monoclinic scandium(III) telluride (Sc2Te3) (space group C2/c, no. 15) / SevenNet-l3i5 (machine-learned potential) / mean atomic volume 30 Å³ per atom; vs lab value: Sc2Te3 (Fddd): volume = 29.41 Å³/atom (298 K, diffraction)
monoclinic SrSbO3 (space group C2/m, no. 12) / r2SCAN / enthalpy of formation -2.3 eV per atom